Calculated properties

* Ba₂CrRuO₆ (R3̄m): r2SCAN meta-GGA volume 13.2 Å³/atom
* SrAgBi (P63/mmc): r2SCAN meta-GGA net moment 0.00 μB/atom
* LaRh₄In₄ (P4/nmm): r2SCAN meta-GGA net moment 0.00 μB/atom
* Zr₃Rh₂IrBi₃ (Cc): r²SCAN+D4 energy of formation -0.81 eV/atom
* MnO (P4₂/mnm), transition: Néel: r²SCAN+U fit to orders Curie-Weiss temperature by the fit to orders -780 K; vs experiment: MnO (fcc, Fm-3m): Curie-Weiss temperature -610 K
* Mn4FeCo2 (P4/nmm): r2SCAN meta-GGA density 7.36 g/cm³, cohesive energy 4.02 eV/atom, states at Fermi level 0.44 per eV per atom
* IrTe6Br3 (R-3c): r²SCAN+D4 energy of formation -0.32 eV/atom
* Cs2FeSbS4 (C2): r²SCAN+rVV10 density 3.49 g/cm³, energy above competing phases 64 meV/atom, cohesive energy 3.63 eV/atom
* Na₂WBr₆ (R3̄): r²SCAN+rVV10 volume 28.5 Å³/atom
* GdYb₄O₄ (I4/m): r2SCAN meta-GGA energy of formation -2.73 eV/atom
* Ca2BeP2 (I-42d): HSE06 hybrid DFT energy of formation -1.03 eV/atom
* Mn2Co2Ga (R-3m): r2SCAN meta-GGA calculated band gap 0.00 eV
* Li₃Fe₂O₅ (P1̄): r²SCAN+U energy of formation -1.88 eV/atom
* CsFeSi₂O₆ (P1): r²SCAN+U energy of formation -2.61 eV/atom
* BeH₂ (I4̄2d): DFT (PBE) volume 8.2 Å³/atom; vs experiment: BeH2 (Ibam): volume 8.09 Å³/atom (diffraction)
* Cs₃MgBr₄Cl (I4/mcm): r²SCAN+rVV10 volume 37.5 Å³/atom
* ScHfGe₄ (Amm2): r2SCAN meta-GGA energy of formation -0.54 eV/atom
* KNbB₂O₆ (Pmn2₁): HSE06 hybrid DFT energy of formation -2.60 eV/atom
* Cs₃Co₂O₅ (P2₁/m), transition: Curie: r²SCAN+U fit to orders mean-field Curie temperature by the fit to orders 1111 K, Curie-Weiss temperature by the fit to orders -1237 K, magnon bandwidth by the fit to orders 140 meV
* Mn3CrO8 (P1): r²SCAN+U volume 11.4 Å³/atom
* Na3BP2 (C2/c): r2SCAN meta-GGA electronic permittivity by r2SCAN 4.95
* LaSe₂ (P2₁/c): r2SCAN meta-GGA net moment 0.00 μB/atom
* K₄HgP₂ (R3̄m): r²SCAN+rVV10 energy of formation -0.48 eV/atom
* LiIrTe₄ (P2₁/c): r2SCAN meta-GGA shear modulus 40.4 GPa, Young's modulus 98 GPa
* AcMnPO (P4/nmm): r2SCAN meta-GGA energy of formation -2.21 eV/atom
* YAuSb (P6₃/mmc): r2SCAN meta-GGA net moment 0.00 μB/atom
* Tb₂NiSb₄ (P4̄m2), compare: elements: DFT (PBEsol) (remark: 4f levels left out) band gap in PBEsol 0.00 eV
* inverse Heusler Fe₂CoSi (F4̄3m): DFT (PBE) net moment 1.24 μB/atom; vs experiment: saturation moment per atom 1.3 μB (polycrystal, 1.8 K, SQUID magnetometry)
* Be₂BO₂(BO₃) (Ima2): HSE06 hybrid DFT calculated least direct gap 7.45 eV
* Na₃AlP₂ (Ibam): r2SCAN meta-GGA shear modulus 18 GPa, Young's modulus 45 GPa
* Na₄Ra₂SnAs₄ (P6₁): r²SCAN+rVV10 volume 31.1 Å³/atom
* MnFeSn₄ (P4/nbm): r2SCAN meta-GGA largest atomic moment 3.56 μB, magnetisation 0.00 T, size of the spin polarisation at Fermi level 0.0 %, lead of parallel spins over the best other order -25 meV per magnetic atom